First-principles data

CuY2S4 (space group I4/mmm)
functional: MACE-MPA-0 (machine-learned potential)
heat of formation: -1.29 eV atom⁻¹

Zr2SrBaO6 (space group Amm2)
functional: r²SCAN+rVV10
remark: doubtful: it includes the strain energy of another functional's geometry
heat of formation: -3.67 eV atom⁻¹

Sr2ZrNbO6 (space group P4/mmm), started as P4mm
functional: PBE
remark: doubtful: it includes the strain energy of another functional's geometry
heat of formation: -3.05 eV atom⁻¹

MoSnS2Se2 (space group P3m1)
functional: LDA
remark: doubtful: it includes the strain energy of another functional's geometry
heat of formation: -0.42 eV atom⁻¹

Pb3C2Ge (space group P63mc)
functional: PBEsol
heat of formation: 1.20 eV atom⁻¹

BiSbTe3 (space group Cm)
functional: PBE+D3
heat of formation: -0.13 eV atom⁻¹

CrFeGe (space group P-62m)
functional: r2SCAN
remark: doubtful: it includes the strain energy of another functional's geometry
heat of formation: 0.16 eV atom⁻¹

ZrSiO4 (zirconium silicate) (space group P4/nbm)
functional: MS2
remark: doubtful: it includes the strain energy of another functional's geometry
heat of formation: -3.06 eV atom⁻¹
observed: ZrSiO4 (I41/amd): formation enthalpy = -2034 kJ/mol

Y2Mg3As4 (space group P-43m)
functional: r2SCAN
heat of formation: -0.94 eV atom⁻¹

Si2CrMo2N5 (space group R3m)
functional: PBEsol
remark: not the ground state
heat of formation: -0.47 eV atom⁻¹

Zn2Hg2BeTe5 (space group R3m)
functional: PET-OMAD-S (machine-learned potential)
heat of formation: -0.24 eV atom⁻¹

Ir4ScY (space group F-43m)
functional: optB88-vdW
heat of formation: -0.84 eV atom⁻¹